With r2SCAN, we obtain for NbHf3O8 in P-4m2 ((110) biaxial strain, ε∥ = +1.6%, ε⊥ = 0) (remark: doubtful: the average over energy may be far from the value at the Fermi level itself, and can even change the other way) a near-Fermi-level density of states (DOS, window half-width ≈ 0.4 eV) of 0.255 states/eV per atom.
With PBE+D3(BJ), we obtain for ReMoW2Se8 in P3m1 (ε_biax = -1.5% in the (10-10) plane) a near-Fermi-level density of states (DOS, window half-width ≈ 0.4 eV) of 0.249 states/eV per atom, a largest local magnetic moment (spin contribution) of 0.001 μ_B, an elastic strain energy of 4.189 meV atom⁻¹ and an avg. in-plane stress (+ = tension) of -2.202 GPa.
With LDA, we obtain for SnSi5 in P-3m1 a near-Fermi-level density of states (DOS, window half-width ≈ 0.4 eV) of 0.083 states/eV per atom.
With PBE, we obtain for YFeAsS in P4/nmm ((110)-layered antiferromagnetic order) a near-Fermi-level density of states (DOS, window half-width ≈ 0.4 eV) of 0.496 states/eV per atom, a largest local magnetic moment (spin contribution) of 2.202 μ_B and a ΔE relative to the FM-initialized calculation of -96.08 meV per Fe atom.
Calculations on ZrHf5N6 in P-6m2 with AM05 yield a near-Fermi-level density of states (DOS, window half-width ≈ 0.4 eV) of 0.241 states/eV per atom.
Calculations on Fe6TiGe6 in P6/mmm with PBEsol yield a near-Fermi-level density of states (DOS, window half-width ≈ 0.4 eV) of 0.940 states/eV per atom, a spin polarisation in the vicinity of the Fermi level of -20.49 % and a largest local magnetic moment (spin contribution) of 1.774 μ_B. Experiment gives Fe6TiGe6 (P6/mmm) an ordered moment of 1.68 μB (for Fe, 2 K, powder neutron diffraction).
With LDA, we obtain for CsKNO8Br in I-4m2 (on the lattice of CsKNO8I) (remark: doubtful: the average over energy may be far from the value at the Fermi level itself, and can even change the other way) a near-Fermi-level density of states (DOS, window half-width ≈ 0.4 eV) of 0.633 states/eV per atom.
With PBEsol, we obtain for HfWCr2N4 in P3m1 (remark: doubtful) a near-Fermi-level density of states (DOS, window half-width ≈ 0.4 eV) of 0.524 states/eV per atom.